Simulation summary

Compound	Space group	System	experimental value	Method	Remark	Result
Ag3KSe2	C2/m, #12	+3% (010) biaxial strain	unstrained Ag3KSe2 (C2/m): volume 23.98 Å³/atom (diffraction)	PET-OMAD-S (machine-learned potential)	-	average volume per atom 24.0 A^3/atom
Fe2CoBO5	P-1	-	-	PBE+U	-	largest local magnetic moment (spin contribution) 4.250 Bohr magnetons
Ga4TeSe2S	R3m	-2.4% biaxial strain in the (0001) plane	-	PBE+D3(BJ)	-	average volume per atom 24.2 A^3/atom
CoTi5Sb2	I4/mcm, #140	-	-	GGA-PBE	-	lattice constant a 10.48 Å; c-axis length 5.066 Å
Li2BrCl	Fd-3m	-	-	r²SCAN	-	formation energy per atom -1.96 eV/atom
GaBBi2	P3m1, #156	-	-	DFT-LDA	-	DOS near E_F (about ±0.2 eV) 0.190 states/eV per atom; avg. Fermi velocity v_F 4.592 10⁵ m/s
Pb3Si3WO12	R3	-	-	GGA-PBEsol	without LO-TO splitting	ω_max(Γ) 994 cm^-1
PbSrZr2O6	P4/mmm	on the lattice of PbSrTi2O6	-	GGA-PBE	doubtful	effective mass of electrons 0.90 m₀
TiN	-	cell parameters taken from ScN	unstrained TiN (cubic, Fm-3m): C11 625 GPa, C12 165 GPa, C44 163 GPa	CHGNet 0.3.0 (machine-learned potential)	-	C11 108.5 GPa; C12 182.9 GPa; C44 60.99 GPa
SiO2	Cc, #9	-1.2% strain applied along the [010] axis	-	BKS (force field)	doubtful: it relaxed to a cell whose proportions differ from the given one's by over 8%	E(ε) − E(0) 0.398 meV/atom; σ (uniaxial, tension positive) -0.726 GPa
TiClF	P6_3/mmc, #194	-	-	DFT-LDA	-	average volume per atom 18.2 A^3/atom
ZrHfO4	P-4m2, #115	-	-	GGA-PBEsol	-	calculated band-gap energy 4.22 eV
CuRhCs4C4	P-3m1, #164	+1.5% (11-20) biaxial strain	-	GGA-PBEsol	-	ε_⊥ (normal to the (11-20) plane) -1.071 %
Pb2GeSe3	P-3m1, #164	-0.5% (10-10) biaxial strain	-	GGA-PBE	-	calculated band-gap energy 0.00 eV
SnSi3C2Ge2	Amm2	at 6 GPa	-	PET-OMAD-S (machine-learned potential)	-	average volume per atom 15.5 A^3/atom
AgSb3	Pm-3m, #221	-	-	r²SCAN	-	DOS near E_F (about ±0.2 eV) 0.564 states/eV per atom
Hf3ZrO8	I-42m	-	-	HSE06@PBE	-	calculated smallest direct gap 6.410 eV
B6N5P	P-6m2, #187	-	-	MACE-MPA-0+D3(BJ) (machine-learned potential)	-	formation energy per atom -0.63 eV/atom
ZnScSi	P-6m2, #187	-	-	GGA-PBEsol	-	average volume per atom 15.9 A^3/atom
Zr2S3Te	R-3m	-	-	SevenNet-l3i5 (machine-learned potential)	-	bulk modulus B_0 38 GPa
ZrSrO3	P4mm, #99	-	-	LAK	-	ΔE relative to Pm-3m -2.47 meV/atom
CdCl2	-	atomically thin sheet	-	GGA-PBE	-	ionization potential (IP) 8.04 eV
BiHfSrKO6	F-43m, #216	+2.25% biaxial (001) strain at constant perpendicular cell length	-	GGA-PBEsol	-	mean NN distance 2.255 Å; d_min(Bi–first shell) 2.077 Å; longest Bi bond length in the first coordination shell 2.126 Å
Al7Sn	P4/mmm, #123	-	-	r²SCAN	doubtful	DOS near E_F (about ±0.2 eV) 0.365 states/eV per atom
HFeO2	P-1, #2	-	-	DFT-LDA	-	magnetization M 0.00 μB per atom
Cu3YBa2O8	P4/mmm, #123	-3% (001) biaxial strain	-	r²SCAN	-	E(ε) − E(0) 26.02 meV/atom; avg. in-plane stress (+ = tension) -11.73 GPa
Ga2SeS	-	atomically thin sheet	-	GGA-PBEsol	-	lowest q = 0 optical phonon frequency ν_opt (minus sign if imaginary) 62.31 cm^-1
Pb2SSe	P4/nmm, #129	-	-	r²SCAN	-	lattice constant a 4.298 Å; c-axis length 12.18 Å; calculated density 7.759 g/cm3; mean NN distance 2.992 Å; d_min(Pb–first shell) 2.961 Å; longest Pb bond length in the first coordination shell 3.120 Å
FeVSb	F-43m, #216	-	-	PET-OMat-S (machine-learned potential)	-	G_VRH 61.01 GPa; modulus of elasticity (Hill average) 161.2 GPa; C11 280.7 GPa; C12 84.90 GPa; C44 44.02 GPa; Poisson's ratio (Hill) 0.321
ZnCa3O4	Pm-3m, #221	-	-	SevenNet-l3i5 (machine-learned potential)	-	formation energy per atom -2.49 eV/atom
Pt3S4Se2	P-3m1, #164	+3% biaxial (0001) strain at constant perpendicular cell length	-	HSEsol	doubtful: it includes the strain energy of another functional's geometry	E(ε) − E(0) 76.89 meV/atom
Ni2CoRuSi8	R3m, #160	-	-	PET-MAD-S 1.6 (machine-learned potential)	-	average volume per atom 13.3 A^3/atom